Calculated properties

| crystal | space group | case | theory | remark | result | measured |
|---|---|---|---|---|---|---|
| intermetallic LiRhIn₂ | Fm3̄m, cubic | - | DFT-PBEsol | - | lattice parameter a 6.4255 Å | - |
| Mg-substituted ZnO in the layered hexagonal phase, kept flat, with Mg at 25% cation-site occupancy | - | no applied stress, one SQS realization with cell contents Zn₃₆Mg₁₂O₄₈ | DFT-PBEsol | not checked against measurements | lattice parameter a 3.437 Å; unit-cell dimension along the c axis 4.391 Å | - |
| (Ca, Si)-codoped w-AlN with Ca on 8.33% and Si on 8.33% of cation sites | - | (0001) film, 0% epitaxial strain, one Al₄₀Ca₄Si₄N₄₈ SQS supercell | r²SCAN+rVV10 | not checked against measurements | lattice parameter a 3.141 Å; unit-cell dimension along the c axis 5.034 Å | - |
| Y-substituted wurtzite AlN (25% of all cation sites) with neighboring c-plane cation layers filled one by one | - | σ = 0, Al₃₆Y₁₂N₄₈ supercell | DFT-PBEsol | not checked against measurements | lattice parameter a 3.251 Å; unit-cell dimension along the c axis 5.292 Å | - |
| zinc blende AlN with In on 25% of the cation sites | - | stress-free, one quasi-random Al36In12N48 cell | r²SCAN+rVV10 | not checked against measurements | lattice parameter a 4.514 Å | - |
| sphalerite-type AlN with Mg and Sn occupying 4.17% and 4.17% of the cation sublattice, respectively | - | no applied stress, one SQS realization with cell contents Al₄₄Mg₂Sn₂N₄₈ | DFT-PBEsol | not checked against measurements | lattice parameter a 4.412 Å | - |
| TiO₂ anatase | - | (100) film at +0.5% biaxial strain, space group Imma, the ideal anatase cell's axes | r²SCAN+rVV10 | not checked against measurements | lattice parameter a 3.759 Å; lattice parameter b 3.794 Å; length of lattice vector c 9.576 Å; Vf.u. 34.14 Å³ | - |
| rutile TiO₂–SnO₂ with (100) superlattice ordering | - | P2/m phase, 3/1 stacking of cation planes, no applied stress, in the undistorted rutile frame | DFT (LDA) | not checked against measurements | lattice parameter a 4.605 Å; lattice parameter b 4.598 Å; length of lattice vector c 2.983 Å; Vf.u. 31.58 Å³ | - |
| Ba-doped polar orthorhombic Hf₀.₅Zr₀.₅O₂ (Pca2₁) with Ba on 3.12% of cation sites and charge-compensating vacancies on 1.56% of O sites | - | (111) film, -1% epitaxial strain, one Zr₁₆Hf₁₅BaO₆₃ SQS supercell | DFT (r2SCAN) | not checked against measurements | lattice parameter a 5.262 Å; lattice constant b 5.038 Å; unit-cell dimension along the c axis 5.086 Å | - |
| rutile TiO₂–SnO₂ with (100) superlattice ordering | - | 2 and 1 cation planes in turn, stress-free, space group Pnn2, the ideal rutile cell's axes | r²SCAN+rVV10 | not checked against measurements; the rutile cell can't hold a distortion that may lower it | lattice parameter a 4.648 Å; lattice parameter b 4.644 Å; length of lattice vector c 3.035 Å; Vf.u. 32.76 Å³ | - |
| rutile TiO2 with 1 Ca for Ti and 1 O vacancy in 16 formula units | - | lowest arrangement found, stress-free, space group Fmm2, the ideal rutile cell's axes a ≤ b | DFT (LDA) | not checked against measurements; the rutile cell can't hold a distortion that may lower it | lattice parameter a 4.571 Å; lattice parameter b 4.571 Å; length of lattice vector c 2.978 Å; Vf.u. 31.09 Å³; maximum deviation from 90° of the angles between lattice vectors 1.4 degrees | - |
| intermetallic Zr₂Ga₃ | Fdd2, orthorhombic | unit cell chosen so that c < a < b | DFT (r2SCAN) | - | lattice parameter a 9.457 Å; lattice parameter b 13.808 Å; length of lattice vector c 5.498 Å | a = 9.444, b = 13.755, c = 5.497 Å (diffraction, on the paper's own axes) |